AM05 gives Hf<sub>3</sub>CN<sub>2</sub> (space group C2/m, No. 12) (-2% (001) biaxial strain) a theoretical bandgap energy of 0.0 eV.
PBE+rVV10L+U gives MnS (space group R-3m, No. 166) a volume of 18 Å^3/atom. As measured, MnS (F-43m) has a volume of 21.95 Å³/atom (diffraction).
EAM (force field) predicts that CoCuAl<sub>2</sub> (space group Cmme, No. 67) (+1.5% (001) biaxial strain) (remark: doubtful: it relaxed to a cell whose proportions differ from the given one's by over 8%) has a strain energy E<sub>s</sub> of 3.156 meV per atom and an average in-plane normal stress (+ tensile, − compressive) of 2.421 GPa.
DFT-LDA gives fluorite-type AuIn<sub>2</sub> a theoretical bandgap energy of 0.0 eV. Measurements on AuIn2 (Fm-3m) find a band gap of 0 eV (a metal, no gap).
DFT-LDA predicts that CdZn3Se4 (space group P-43m) has a hole effective mass (harmonic mean over directions) of 0.182 m_0.
GGA-PBE gives Au<sub>2</sub>CuIn<sub>3</sub> (space group P-3m1, No. 164) a mean density of states in a window of roughly ±0.4 eV centred on E<sub>F</sub> of 0.416 states/eV per atom.
GGA-PBEsol gives In<sub>3</sub>GaP<sub>3</sub>Sb (space group Pmm2, No. 25) a formation energy of -0.2 eV atom⁻¹.
GGA-PBEsol gives ilmenite-type MnGeO<sub>3</sub> an a-axis lattice constant of 5.010 Å, a cell parameter along the c axis of 14.31 Å, a crystallographic density D<sub>x</sub> of 5.621 g cm⁻³, a ⟨d<sub>NN</sub>⟩ of 1.919 Å, a smallest first-neighbour distance of germanium of 1.883 Å and a longest Ge bond length in the first coordination shell of 1.952 Å. Measurements on MnGeO3 (R-3) find a = 5.015 Å (ilmenite, high-pressure phase). Measurements on MnGeO3 (orthopyroxene, Pbca) find a density of 4.777 g/cm³ (calculated from lattice constants, X-ray diffraction).
CHGNet 0.3.0+D3(BJ) (machine-learned potential) predicts that Nb<sub>2</sub>AsP (space group Pc, No. 7) (uniaxial strain ε = +1% along [010]) has a volume of 16 Å^3/atom.
GGA-PBEsol gives GeSi<sub>3</sub>O<sub>8</sub> (space group P3, No. 143) a hole effective mass (harmonic mean over directions) of 1.868 m_0.
PET-OMat-S (machine-learned potential) gives Rh<sub>3</sub>O<sub>4</sub> (space group Fd-3m, No. 227) a volume of 12 Å^3/atom.
PBE0 predicts that Ge<sub>3</sub>Si<sub>5</sub> (space group P3m1, No. 156) (+1.12% shear, axes [1-100] and [0001]) has a theoretical minimum vertical band gap of 2.028 eV.
GGA-PBEsol gives C11b Hf<sub>2</sub>Cu (uniaxial strain ε = +1.2% along [001]) (remark: without LO-TO splitting) a highest-frequency Γ mode without LO–TO splitting of 159 cm^-1.
revTPSS predicts that HfCoNiSi<sub>2</sub> (space group I-4m2, No. 119) (-2.4% (001) biaxial strain) has a theoretical bandgap energy of 0.0 eV.
GGA-PBE predicts that Sc2InGaO6 (space group P-3m1) has a volume of 13 Å^3/atom.
GGA-PBE gives InWO<sub>3</sub> (space group Pm-3m, No. 221) (relaxed from R-3c) an energy difference ΔE with respect to the Pm-3m phase of -1.05 meV per atom.